First-principles data

formula	symmetry	system	theory	remark	result	experiment
LaRh	Cmcm	-	r²SCAN+D3	-	volume 23.1 Å³ per atom	-
BaZnF4	Cmc21	-	vdW-DF3-opt2	-	volume 14.8 Å³ per atom	volume = 14.79 Å³/atom (10 K, diffraction)
monoclinic Ga2S3	-	-	r²SCAN+D4	without LO-TO splitting	highest zone-center phonon frequency 408 cm⁻¹	highest zone-centre phonon = 411 cm⁻¹ (powder, infrared spectroscopy)
NaCl-type KBr	-	-	LAK	-	theoretical least direct gap 5.07 eV	band gap = 7.6 eV
SrTa2O6	Pnma	on the r2SCAN structure	mTASK	-	theoretical band gap 4.54 eV	band gap = 4.4 eV (powder, diffuse-reflection absorption spectroscopy)
hcp Tb	P63/mmc, #194	-	DFT-LDA	-	lattice constant a 3.476 Å; lattice constant c 5.506 Å	a = 3.6, c = 5.697 Å (hcp, 297 K, X-ray diffraction)
ottemannite Sn2S3	-	-	HSEsol	-	theoretical least direct gap 1.27 eV	-
Sn2K2S5	C2/c, #15	-	PBE0	-	theoretical band gap 3.11 eV	band gap = 2.36 eV (monoclinic)
SeCl4	C2/c	-	optB88-vdW	-	formation energy -0.55 eV per atom	formation enthalpy = -0.3905 eV/atom (298 K)
pyrite-type MnTe2	-	-	r²SCAN+D3	D3 may have made this false	lattice constant a 6.885 Å	a = 6.943 Å
double perovskite TaAlCa2O6	-	-	DFT (PBEsol)	-	formation energy -3.16 eV per atom	-
LiCaAlF6	P-31c	-	optB86b-vdW	-	theoretical band gap 7.89 eV	optical gap = 11.07 eV (VUV absorption edge at 112 nm)
cubic SrF2	Fm-3m	-	r²SCAN+rVV10	-	static dielectric constant 6.4	static permittivity = 6.5 (300 K, 500 Hz to 100 GHz)
defect chalcopyrite ZnGa2S4	I-4	-	HSE06+D3	-	lattice constant a 5.246 Å; lattice constant c 10.263 Å	a = 5.274, c = 10.44 Å (defect chalcopyrite, 298 K, structure assignment uncertain)
AgTlSe2	P-31m, #162	-	r2SCAN meta-GGA	-	net magnetic moment 0.00 μB per atom	-
B2 CoTi	Pm-3m, #221	-	HSEsol	-	volume 13.3 Å³ per atom	-
wolframite-type WMgO4	P2/c, #13	at the r2SCAN geometry	G0W0 from PBE	-	theoretical least direct gap 5.25 eV	band gap = 4.95 eV (77 K, excitation threshold of thermally stimulated luminescence)
trirutile Ta2CoO6	-	-	r²SCAN, with HSE06's ε∞	-	static dielectric constant 31.1	static permittivity = 29 (ceramic, at microwave frequency)
CrF2	P21/c	-	r²SCAN0	-	lattice constant a 3.530 Å; lattice constant b 4.685 Å; lattice constant c 5.523 Å; cell angle β 122.42 degrees	a = 3.505 Å (diffraction cell quoted from ICSD 31827, on the paper's own axes)
pyrophanite (TiMnO3)	-	-	HSE06 hybrid DFT	-	highest phonon at Γ with LO-TO splitting 768 cm⁻¹	-
rock-salt CaTe	Fm-3m	-	PBE0	-	theoretical band gap 2.99 eV	optical gap = 4.1 eV
rhombohedral perovskite CsGeI3	-	-	HSE06, corrected for spin-orbit coupling	-	theoretical least direct gap 1.37 eV	band gap = 1.6 eV
Cs3As	P63cm, #185	-	rVV10	-	formation energy -0.38 eV per atom	-
RbBa2P5O15	Pc	-	r²SCAN0	-	formation energy -2.73 eV per atom	-